Simulation summary

- monoclinic V₂MnPd₈ (100) (No. 12), thickness t = 13.2 Å: hybrid DFT (HSE06) (remark: doubtful: the cells may be in different spin or electronic states, so their differences needn't come from the stated change) vacuum work function 3.9 eV
- rhombohedral GeP (No. 166): HISS (remark: doubtful) calculated E_gap 0.6 eV; vs measured: GeP (C2/m): band gap = 0.9 eV